DFT (r2SCAN) predicts that SnIrCo2 (Cmcm) (spin-unpolarized) has a mean atomic volume of 13.4 Å^3/atom. DFT (r2SCAN) predicts that MgB12H9 (C2) has a mean atomic volume of 11.9 Å^3/atom. r2SCANh predicts that AgBS2 (I-42d) has a mean atomic volume of 16.1 Å^3/atom. r2SCAN+rVV10 predicts that TiPtTe2 (P3m1) has a mean atomic volume of 26.0 Å^3/atom. r2SCAN+U predicts that Os2Al2Cu3SrO12 (Pn-3) has a mean atomic volume of 9.9 Å^3/atom. DFT (r2SCAN) predicts that AlAgV2 (P4/nmm) has a mean atomic volume of 15.1 Å^3/atom. DFT (r2SCAN) predicts that MgMoCo (P63/mmc) has a mean atomic volume of 14.4 Å^3/atom. r2SCAN+rVV10 predicts that Bi3InTe6 (P-3m1) has a mean atomic volume of 33.2 Å^3/atom. DFT (r2SCAN) gives AlIn5Nb (P4/mmm) a mean atomic volume of 23.9 Å^3/atom. r2SCAN+U predicts that Co2MgO3 (Cmcm) has a mean atomic volume of 9.5 Å^3/atom. r2SCAN+rVV10 gives Sc2Te3 (P21/m) a mean atomic volume of 29.9 Å^3/atom. Experimentally, Sc2Te3 (Fddd) has a volume of 29.41 Å³/atom (298 K, diffraction). r2SCAN+rVV10 predicts that ZrAg4As3 (Pm) has a mean atomic volume of 18.7 Å^3/atom. r2SCAN+rVV10 predicts that Be2Zn2MgTe5 (P-3m1) has a mean atomic volume of 25.7 Å^3/atom. DFT (r2SCAN) predicts that Mo3LaN5 (P4/mmm) has a mean atomic volume of 12.2 Å^3/atom. DFT (r2SCAN) predicts that Ni2MnVSb2 (F-43m) has a mean atomic volume of 16.9 Å^3/atom. hybrid DFT (HSE06) gives BeSi2O5 (Pmmn) a mean atomic volume of 8.0 Å^3/atom. r2SCAN+rVV10 gives RuAuF7 (P212121) a mean atomic volume of 13.8 Å^3/atom. r2SCAN+U gives Mo6CoZn5O24 (P-4m2) a mean atomic volume of 30.2 Å^3/atom. r2SCAN+U gives RhFe3O6 (R3) a mean atomic volume of 10.3 Å^3/atom. DFT (r2SCAN) predicts that CoFeTi2Si (P1) has a mean atomic volume of 13.0 Å^3/atom. r2SCAN+rVV10 predicts that Ir3Ni4Ta2Se (I4/mmm) has a mean atomic volume of 14.4 Å^3/atom. r2SCAN+U predicts that OsCrSr2O6 (C2/m) has a mean atomic volume of 12.3 Å^3/atom. r2SCAN+U+rVV10 gives TiF4 (P-421m) a mean atomic volume of 12.2 Å^3/atom. DFT (r2SCAN) gives Ti4O3N2 (C2/m) a mean atomic volume of 10.1 Å^3/atom.